First-principles data

Fe₂MoO₄ (Cm) / r2SCAN / calculated band gap 0.11 eV
BaSn₃S₄ (Pm) / G0W0 with spin-orbit coupling / calculated band gap 1.51 eV
CuGa₂AsS₂ (I4̄m2) / HSE06 / calculated band gap 1.17 eV
ZnTa2O6 (Pbcn) / HSE06 / calculated band gap 5.57 eV [experiment: band gap 4.36 eV]
Ca₇InNb₈F₄₈ (P1̄) / r2SCAN / calculated band gap 0.00 eV
Nb₁₅IrC₈ (Cm) / r2SCAN / calculated band gap 0.00 eV
FeW₇S₁₆ (Cm), no spin / HSE06+D3 / calculated band gap 0.59 eV
Ba2ZnS3 (Pnma) / HSE06 / calculated band gap 2.94 eV [experiment: band gap 3.18 eV (powder, optical absorption spectrum)]